Simulation summary

According to LDA, S substituting for N (site 3 of 7) in ScGa3Al3N7 in Cm (1 in 21) (remark: doubtful: the moment doesn't fit the electron count, so bands are partly filled on this k-mesh) has a calculated widest gap near the Fermi level of 2.306 eV and a calculated gap between filled and empty levels of 0.000 eV.
At the HSE06 level, GaSe in P-6m2 shows a calculated widest gap near the Fermi level of 1.837 eV and a calculated gap between filled and empty levels of 1.837 eV. Measurements on it find a band gap of 2.0 eV (300 K).
At the SCAN+rVV10 level, the neutral Se vacancy (VSe) (next to 1 Al, 1 In and 1 Zn) in Zn₃InAlSe₆ in #146 (33-atom supercell) shows a calculated widest gap near the Fermi level of 1.686 eV and a calculated gap between filled and empty levels of 1.686 eV.
According to HSE06, a Pb-on-In substitution (PbIn) in InAl₃BAs₅ in #160 (on 1 of 4 sublattice sites) has a calculated widest gap near the Fermi level of 0.479 eV.